According to PET-MAD-S 1.6 (machine-learned potential), Ti2VTa2C5 (space group R-3m) (+1.5% biaxial strain in the (0001) plane, other dimensions held) has an E(ε) − E(0) of 7.785 meV atom⁻¹ and an avg. in-plane stress (+ = tension) of 7.833 GPa.
According to PBEsol, PZT 50/50 (Pb2ZrTiO6) (space group I4/m) has a unit cell dimension a of 5.652 Å, a unit cell dimension c of 8.116 Å, a ρ_calc of 8.320 g/cm^3, an average nearest-neighbor distance ⟨d_NN⟩ of 2.110 Å, a distance from lead to the closest atom in its first coordination shell of 2.628 Å and a longest Pb–X distance (X = first-shell neighbor) of 3.089 Å.
According to MACE-MPA-0 (machine-learned potential), Pb4SnSi (space group P3m1) has a formation energy of 0.31 eV/atom.
Experiment gives unstrained Ta2O5 (Pmmm) a volume of 12.73 Å³/atom (diffraction). According to PBE, tantalum pentoxide (Ta2O5) (space group Cmmm) (+1.5% axial strain in the [001] direction) has an atomic volume of 14.3 Å^3/atom.
According to PBEsol, NiCo3Fe4 (space group Cmmm) (ε_biax = -1.5% in the (001) plane) (remark: doubtful) has a unit cell dimension a of 5.712 Å, a cell length b of 7.701 Å, a unit cell dimension c of 3.959 Å and a longest Fe–X distance (X = first-shell neighbor) of 2.917 Å.
At the r²SCAN level, a sheet of CdSeMoO6 shows an average nearest-neighbor distance ⟨d_NN⟩ of 1.806 Å, a geometric thickness (center to center of the outermost atoms) of 7.844 Å, a unit cell dimension a of 5.184 Å and an average Se-site bond length (4 nearest neighbors) of 1.885 Å.
At the PBE+D4 level, AgLiH3 (space group R3c) shows an atomic volume of 9.3 Å^3/atom.
According to PBE, ZnSnO2 (space group P3m1) (remark: doubtful) has a hole eff. mass (directional harmonic avg.) of 0.745 m_e.
At the SCAN level, CSi7 (space group P3m1) shows a computed band gap of 0.00 eV.
As measured, Fe0.5Co0.5 (Pm-3m) has a saturation moment per atom of 2.42 μB (magnetization). At the TPSS level, FeCo (space group C2/c) shows a magnetic moment of 2.22 μB per atom.
At the SevenNet-0 (machine-learned potential) level, SnSiO4 (space group F-43m) shows an atomic volume of 22.8 Å^3/atom.
According to PBE0@PBE, double perovskite barium magnesium tungstate (-4.5% axial strain in the [001] direction) has a computed band gap of 5.15 eV.